First-principles data

At the DFT-PBEsol level, a (11$\bar{2}$0)-oriented CsLi$_2$BiBr$_6$ surface (space group #148) (slab thickness = 3.5 Å) shows an ionization potential of 6.46 eV.
According to rMS-RPBEl, a (100)-oriented Cd$_2$ZnSeTe$_2$ surface (space group #36) (slab thickness = 19.8 Å) has an ionization potential of 5.30 eV.
According to DFT-PBEsol, the (110) surface of CsLiSeO4 (space group F-43m) (14.4 Å film) has an ionization potential of 6.58 eV.
At the DFT-PBEsol level, a (101)-oriented Al$_2$TeSe$_4$ surface (space group #87) (slab thickness = 9.7 Å) shows an ionization potential of 5.66 eV.
At the rVV10 level, an isolated sheet of germanium monosulfide (space group #156) (1L) (remark: doubtful) shows an ionization potential of 6.67 eV. Measurements on GeS (orthorhombic (GeS-type, Pnma)) find an ionisation energy of 5.7 eV (photoemission).
According to HSEsol, a (110) film of ScCuSe2 (about 11 Å thick (on the ordered crystal's own axes)) has an ionization potential of 5.75 eV.
According to DFT-PBEsol, a (100)-oriented RbCl$_3$ surface (space group #2) (slab thickness = 16.5 Å) has an ionization potential of 6.80 eV.
According to HSEsol, a (100)-oriented ZnSeF surface (space group #5) (slab thickness = 10.2 Å) has an ionization potential of 6.31 eV.
At the DFT (LDA) level, a (11$\bar{2}$0)-oriented KNaHg$_2$Br$_6$ surface (space group #148) (slab thickness = 10.7 Å) shows an ionization potential of 6.70 eV.
At the hybrid DFT (HSE06) level, the (010) surface of MgCd2SSe2 (space group Cmc21) (3.6 Å film) shows an ionization potential of 6.42 eV.
According to DFT (r2SCAN), the (110) surface of LiAlO2 (space group I41/amd) (6.9 Å film) has an ionization potential of 5.74 eV.
At the rVV10 level, an isolated sheet of InGaSe$_3$ (space group #12) (layer count 2) shows an ionization potential of 5.97 eV.
At the hybrid DFT (HSE06) level, an isolated sheet of ordered MoSe$_{0.5}$Te$_{1.5}$ (space group #8) (layer count 2) (remark: doubtful) shows an ionization potential of 5.46 eV.
At the revTPSS level, an isolated sheet of boron monoselenide (space group #42) (layer count 4) shows an ionization potential of 5.32 eV.
According to vdW-DF3-opt1, a (11$\bar{2}$0)-oriented CsTlZn$_2$Sb$_2$ surface (space group #164) (slab thickness = 4.5 Å) has an ionization potential of 3.93 eV.
According to hybrid DFT (HSE06), a (11$\bar{2}$0)-oriented Ca$_3$STe$_2$ surface (space group #164) (slab thickness = 6.4 Å) has an ionization potential of 4.47 eV.
According to DFT-PBEsol, the (110) surface of MgHgTe2 (space group I-42d) (13.7 Å film) has an ionization potential of 5.36 eV.
According to DFT (LDA), a (010)-oriented Al$_2$GaPAs$_2$ surface (space group #44) (slab thickness = 5.9 Å) has an ionization potential of 5.57 eV.
According to DFT (r2SCAN), a (110)-oriented strontium stannate surface (space group #63) (slab thickness = 9.2 Å) has an ionization potential of 5.24 eV. As measured, SrSnO3 (Pnma) has an ionisation energy of 8.024 eV (film, 11 nm, in situ UPS).
According to HSEsol, an isolated sheet of HfZr$_2$S$_6$ (space group #162) (layer count 3) has an ionization potential of 7.03 eV.
At the HSE06+D3(BJ) level, an isolated sheet of PtTeSe$_4$ (space group #12) (layer count 3) shows an ionization potential of 5.42 eV.
At the hybrid DFT (HSE06) level, a (110)-oriented Ca$_2$Hf$_3$O$_8$ surface (space group #12) (slab thickness = 16.4 Å) (remark: doubtful: the run may have ended in a false, metastable or unconverged electronic or spin state) shows an ionization potential of 7.04 eV.
At the DFT-PBEsol level, a (11$\bar{2}$0)-oriented KAgF$_6$ surface (space group #166) (slab thickness = 7.7 Å) shows an ionization potential of 9.58 eV.
At the hybrid DFT (HSE06) level, an isolated sheet of TlCuSe (space group #129) (1L) shows an ionization potential of 3.39 eV.
At the DFT-PBEsol level, a (11$\bar{2}$0)-oriented MgCd$_4$S$_2$Te$_3$ surface (space group #160) (slab thickness = 6.6 Å) shows an ionization potential of 5.53 eV.
At the hybrid DFT (HSE06) level, a (11$\bar{2}$0)-oriented SrAuAs surface (space group #194) (slab thickness = 6.7 Å) shows an ionization potential of 4.13 eV.
At the DFT (r2SCAN) level, a (100)-oriented Cd$_2$SnSiP$_4$ surface (space group #82) (slab thickness = 8.6 Å) shows an ionization potential of 5.18 eV.
At the hybrid DFT (HSE06) level, a slab cut parallel to the (010) plane of Ba$_3$In$_2$Bi$_4$ (film thickness ~7 Å, plane indexed on the ordered lattice, Al replacing the outermost In atoms) shows an ionization potential of 3.27 eV.
At the HISS level, a (010)-oriented Pb$_4$SnSe$_2$Te$_3$ surface (space group #44) (slab thickness = 9.5 Å) shows an ionization potential of 4.81 eV.
At the DFT (r2SCAN) level, the (100) surface of In2Ga3As2Sb3 (space group Imm2) (6.5 Å film) shows an ionization potential of 4.74 eV.
According to hybrid DFT (HSE06), a (11$\bar{2}$0)-oriented surface of potassium hexafluoroosmate(V) (space group #148) (slab thickness = 7.5 Å) has an ionization potential of 9.21 eV.
According to TPSS, a (100)-oriented Cs$_2$MgCl$_4$ surface (space group #139) (slab thickness = 10.1 Å) has an ionization potential of 5.67 eV.